Calculations on Zr₆N₂O [Pnnm, orthorhombic] with r²SCAN yield an a-axis lattice constant of 5.200 Å, a unit-cell edge length b of 5.656 Å, a c of 9.859 Å, a crystal density of 6.773 g/cm³, a mean NN distance of 2.266 Å and a shortest interatomic distance d_min of 2.247 Å. Calculations on the (100) surface of Ag2CdGeS4 [I-42m] (8.4 Å film) with HSE yield an ionization potential of 6.51 eV. With vdW-DF2, we obtain for substitutional germanium on the tantalum site (13-fold site) in Ta₂Se [P4/nmm, tetragonal] (substitution level 1/16) a density of electronic states g(E) within roughly 0.4 eV on either side of the Fermi level of 0.547 states/eV per atom. Calculations on the (001) surface of SnNb2O6 [C2/c] (8.3 Å film) with r2SCAN+D3(BJ) (remark: doubtful: it includes the strain energy of another functional's geometry) yield a γ_surf of 0.97 J/m2. Calculations on substitutional indium on the rhodium site in La₂IrRhP₂O₂ [P4̄m2, tetragonal] (substitution level 1/4) with r²SCAN yield a substitutional energy of 3.19 eV. Calculations on SrMgP₂O₇ [C2, monoclinic] with GGA-PBEsol yield a Voigt–Reuss–Hill shear modulus of 46.43 GPa, an isotropic Young's modulus in the Voigt–Reuss–Hill (VRH) scheme of 120.2 GPa, a highest zone-center phonon frequency of the computed cell of 1104 cm⁻¹, a Sr₂P₂O₇–Mg₂P₂O₇ mixing energy (C2/m endmembers as reference) of 13.13 meV/atom, a νH of 0.294 and a polycrystalline longitudinal elastic wave velocity vl of 6.710 km s⁻¹. With r2SCAN+rVV10, we obtain for a neutral strontium-on-lead antisite in Sr₄PbO₅ [I4, tetragonal] (40-atom simulation cell, with respect to the elemental phases) (remark: doubtful: it includes the strain energy of another functional's geometry) an energy of formation of -3.50 eV. With HSE03, we obtain for a (110)-oriented surface of beta-W (slab thickness = 15.1 Å) (remark: doubtful: it includes the strain energy of another functional's geometry) a γ_surf of 4.02 J/m2. As measured, W (Im-3m) has a mean surface energy of 2.9 J/m² (crystal-vapour). With N12-SX, we obtain for the (110) surface of CdZnS2 [Pmn21] (6.8 Å film) an ionization potential of 6.46 eV. Calculations on the (100) surface of Ta2NbW5 [I4/mmm] (11.3 Å film) with GGA-PBEsol yield a work function Φ of 4.78 eV. With GGA-PBEsol, we obtain for a (100)-oriented surface of CaCuAl [I4/mmm, tetragonal] (slab thickness = 4.3 Å) a γ_surf of 1.03 J/m2. Calculations on a (001)-oriented surface of WMo₂Si₆ [Fmmm, orthorhombic] (slab thickness = 20.3 Å) with HSE12+SOC yield a work function Φ of 3.92 eV. Calculations on a (010)-oriented surface of La₃Y₂Au₃ [Immm, orthorhombic] (slab thickness = 8.0 Å) with r²SCAN yield a mean NN distance of 3.079 Å, a height difference between the highest and lowest nuclei in the film of 5.743 Å and a shortest interatomic distance d_min of 2.968 Å. With HSE, we obtain for a (100)-oriented surface of Cu₄Al [I4/m, tetragonal] (slab thickness = 8.6 Å) (remark: doubtful: it includes the strain energy of another functional's geometry) a γ_surf of 1.60 J/m2. Calculations on trigonal BaSi₂ [P3̄m1, trigonal] with rMS-RPBEl (remark: doubtful: it includes the strain energy of another functional's geometry) yield an E_f of -0.33 eV per atom. In experiments on BaSi2 (Pnma), the formation enthalpy is -140 kJ/mol, or -0.484 eV/atom (powder, Knudsen effusion vapour pressures). With r2SCAN+D3(BJ), we obtain for a (101)-oriented surface of Mg₈Bi [I4/mmm, tetragonal] (slab thickness = 12.1 Å) a work function Φ of 3.56 eV. Calculations on a (101̄0)-oriented surface of Mg₂LaAu₄Zn [R3̄m, rhombohedral] (slab thickness = 6.5 Å) with HSE (remark: doubtful: it includes the strain energy of another functional's geometry) yield a γ_surf of 0.97 J/m2. Calculations on a (110)-oriented surface of Y₂PdAg [P4/mmm, tetragonal] (slab thickness = 14.9 Å) with GGA-PBEsol (remark: doubtful) yield a density of electronic states g(E) within roughly 0.2 eV on either side of the Fermi level of 0.707 states/eV per atom. With rigid-ion Morse (force field), we obtain for Ba₂Co₃O₅ [Immm, orthorhombic] (remark: doubtful: it relaxed to a cell whose proportions differ from the given one's by over 8%) a bulk elastic modulus of 94 GPa. Calculations on Ti10TaNbSb4 [I-42m] with r²SCAN yield an E_f of -0.40 eV per atom. With r²SCAN, we obtain for a (111)-oriented surface of Pd₆Ag₂B [Fm3̄m, cubic] (slab thickness = 13.9 Å) a mean NN distance of 2.237 Å, a height difference between the highest and lowest nuclei in the film of 11.70 Å and a shortest interatomic distance d_min of 2.054 Å. Calculations on substitutional indium on the gallium site in Sc₃GaO₆ [Cmc2₁, orthorhombic] (substitution level 1/4) with DD-RSH-CAM yield a computed largest eigenvalue gap in the neighborhood of the Fermi level of 6.436 eV and a computed energy separation between the highest filled and lowest empty states of 6.436 eV. Calculations on CsKNiCl₅ [Imm2, orthorhombic] with HSE yield a magnetic moment per atom of 0.12 μB per atom. Calculations on the (101) surface of Y5Pd4In [P4/mmm] (6.9 Å film) with GGA-PBEsol yield a γ_surf of 1.47 J/m2. With HSE, we obtain for Y₆AsS₅ [C2/m, monoclinic] an average volume per atom of 21.5 A^3/atom. With r2SCAN+SOC, we obtain for a neutral calcium vacancy in SrCa₂Au [P4/mmm, tetragonal] (32-atom simulation cell, with respect to the elemental phases) an energy of formation of 1.38 eV. Calculations on Al5Ga3Ge4O20 [P1] with r²SCAN yield an effective mass of electrons of 0.38 m_0. With PET-MAD-S 1.6+D3(BJ) (machine-learned potential), we obtain for ZrSn₂S₂Se₄ [Cm, monoclinic] (remark: without LO-TO splitting) a highest phonon wavenumber at q = 0 (without LO–TO splitting) of 314 cm⁻¹. With HSEsol, we obtain for a (001)-oriented surface of PdAu₄Ag₄ [I4/mmm, tetragonal] (slab thickness = 6.0 Å) (remark: doubtful) a work function Φ of 4.66 eV. With HISS, we obtain for a neutral fluorine vacancy (6-fold site) in Rb₂KMnF₆ [I4/m, tetragonal] (periodic cell with 30 atoms) a computed energy separation between the highest filled and lowest empty states of 0.030 eV, a total spin magnetic moment of the cell of 13 μ_B and a largest on-site spin moment of 4.216 μ_B. Calculations on In₄Au₃SnBi [P3m1, trigonal] with r2SCAN-L yield a density of electronic states g(E) within roughly 0.4 eV on either side of the Fermi level of 0.368 states/eV per atom. With PBEsol+DMFT, we obtain for a (010)-oriented surface of Co₂Pt₂Cu [Imm2, orthorhombic] (slab thickness = 5.4 Å) a max. long-lived d moment (PM state) of 1.824 μ_B and a max. instantaneous d moment of 1.958 μ_B.